Task: estimate the DFT (PBE) result for TiNbC2 in No. 123.
Answer: c13 109.8 GPa, c33 633.3 GPa, c44 185.9 GPa, directionally averaged bare plasma frequency 5.864 eV, unscreened plasma energy in the basal plane 5.799 eV and ω_p ∥ c 5.993 eV

Task: estimate the DFT (PBEsol) result for a sheet of Sn2STe (+1% biaxial strain in its plane).
Answer: IP 4.3 eV

Q: What does PET-OMAD-S (machine-learned potential) give for Sc8AlBN10 in No. 166?
A: The lowest zone-center optical phonon frequency (negative if imaginary) is -513.0 cm-1.

Q: What does DFT (r2SCAN) give for Sc2AlP3 in P-6m2 (at 10 GPa)?
A: The average volume per atom is 17 Å³ per atom.

Task: estimate the DFT (PBEsol) result for WAl2 in No. 225 (on the lattice of TaAl2).
Answer: average DOS within approximately ±0.2 eV of the Fermi level 1.208 states/eV per atom and average Fermi velocity 3.436 10⁵ m/s

Task: estimate the DFT (PBEsol) result for Mo2SiGe3 in No. 6.
Answer: formation energy -0.3 eV atom⁻¹

Q: What does PET-OMAD-S (machine-learned potential) give for Ca3AsSb in No. 25?
A: The average volume per atom is 35 Å³ per atom.

Q: What does DFT (r2SCAN) give for epsilon-LiV2O5?
A: The average volume per atom is 11 Å³ per atom.
Measurements on LiV2O5 (Cmcm) find a volume of 12.53 Å³/atom (diffraction).